DFT results

With DFT (LDA), we obtain for Ta$_2$SbVO$_{10}$ in Pm, #6 a volume of 11.5 Å³/atom. In experiments on ScBiO3 (C2), the volume is 13.73 Å³/atom (diffraction). Calculations on ScBiO$_3$ in P4mm, #99 with DFT-PBEsol yield a volume of 14.1 Å³/atom. Calculations on V$_2$CN in P-3m1, #164 with CHGNet 0.3.0 (machine-learned potential) yield a volume of 8.8 Å³/atom. Calculations on ZrTa3C4 in R-3m with PET-MAD-S 1.6 (machine-learned potential) yield a volume of 11.6 Å³/atom. Calculations on ZrSn2GeSi2N8 in Pm with DFT-PBE yield a volume of 14.1 Å³/atom. With DFT-r2SCAN, we obtain for Hf2W2AlC3 in P-3m1 (-1.5% biaxial strain in the (0001) plane) a volume of 13.0 Å³/atom. With rev-vdW-DF2, we obtain for SnPb$_2$O$_3$ in P2$_1$/m, #11 a volume of 19.7 Å³/atom. With PET-OMAD-S (machine-learned potential), we obtain for CSi$_3$ in P3m1, #156 a volume of 14.5 Å³/atom. As measured, unstrained TiBaO3 (Pm-3m) has a volume of 13.14 Å³/atom (298 K, diffraction). With DFT-PBE, we obtain for cubic perovskite TiBaO$_3$ (-2.4% axial strain in the [110] direction) a volume of 12.9 Å³/atom. Calculations on W3Ge2Si4 in C2/m with SevenNet-0 (machine-learned potential) yield a volume of 14.3 Å³/atom. In the lab, YbTe (Fm-3m) shows a volume of 32.31 Å³/atom (diffraction). With DFT-PBE, we obtain for B1 YbTe (remark: doubtful) a volume of 32.0 Å³/atom. With PBE+D3(BJ), we obtain for ZrSnSSe3 in P3m1 (+2% biaxial strain in the (0001) plane) a volume of 25.1 Å³/atom. With PBE+D3(BJ), we obtain for AlB$_6$N$_7$ in Fmm2, #42 (at p = 1 GPa) a volume of 9.2 Å³/atom. With DFT-PBEsol, we obtain for Pt$_6$GeSi$_2$ in P-6, #174 (+1% axial strain in the [0001] direction) a volume of 14.7 Å³/atom. Calculations on TaFeO$_4$ in F222, #22 with DFT-PBEsol yield a volume of 12.2 Å³/atom. Experiment gives AlNi (Pm-3m) at ambient pressure a volume of 11.96 Å³/atom (diffraction). With DFT (LDA), we obtain for β-AlNi (at p = 3 GPa) a volume of 11.2 Å³/atom. Calculations on Mo$_2$TaN$_3$ in P6$_3$/mmc, #194 with DFT-PBEsol yield a volume of 10.1 Å³/atom. Experimentally, Ti2N (I41/amd) has a volume of 12.58 Å³/atom (diffraction). Calculations on δ′-Ti2N in I41/amd with GFN1-xTB (tight binding) yield a volume of 12.2 Å³/atom. Measurements on FeNi (P4/mmm) find a volume of 11.49 Å³/atom (diffraction). Calculations on FeNi in Pm-3m, #221 with DFT-PBEsol yield a volume of 11.1 Å³/atom. With MACE-MPA-0 (machine-learned potential), we obtain for ordered Mg$_{0.2}$Zn$_{0.8}$O in R-3m, #166 (-1.5% biaxial strain parallel to (0001)) a volume of 9.9 Å³/atom. In the lab, SiO2 (P43212) shows a volume of 14.36 Å³/atom (301 K, diffraction). Calculations on low cristobalite (SiO$_2$) with PET-MAD-S 1.6 (machine-learned potential) yield a volume of 14.4 Å³/atom. In the lab, In (I4/mmm) shows a volume of 25.49 Å³/atom (diffraction). Calculations on In in Im-3m with DFT-PBEsol yield a volume of 25.9 Å³/atom. Calculations on NiCoGeSi in Pmmm, #47 (at p = 9 GPa) with MACE-MPA-0 (machine-learned potential) yield a volume of 11.2 Å³/atom. Calculations on In$_2$CTe in R3m, #160 (+2% biaxial strain parallel to (0001)) with PBE+D4 yield a volume of 25.7 Å³/atom. As measured, Ga3Sc (Pm-3m) has a volume of 17.17 Å³/atom (diffraction). With DFT-PBEsol, we obtain for AuCu3-type Ga$_3$Sc a volume of 16.6 Å³/atom. As measured, CsCl (Pm-3m) at ambient pressure has a volume of 35.04 Å³/atom (diffraction). Calculations on α-CsCl in Pm-3m (at 1 GPa) with MACE-MPA-0 (machine-learned potential) yield a volume of 35.1 Å³/atom. With DFT-r2SCAN, we obtain for Ti$_2$WHfSi$_4$ in Pm, #6 a volume of 15.0 Å³/atom. With r2SCAN+D3(BJ), we obtain for WNbSSe$_3$ in P3m1, #156 (+1% biaxial strain parallel to (0001)) a volume of 20.9 Å³/atom. With DFT-r2SCAN, we obtain for Pt$_3$La$_3$Sb$_4$ in I-43d, #220 a volume of 25.4 Å³/atom. With DFT-PBEsol, we obtain for TiSiO$_4$ in C2, #5 (+2% biaxial strain parallel to (010)) a volume of 15.6 Å³/atom. With MACE-MPA-0 (machine-learned potential), we obtain for Hf3MoSi4 in Pm a volume of 16.3 Å³/atom. Measurements on TaC (Fm-3m) find a volume of 11.04 Å³/atom (diffraction). With DFT-PBEsol, we obtain for TaC in P63/mmc (started as NiAs type) a volume of 11.5 Å³/atom.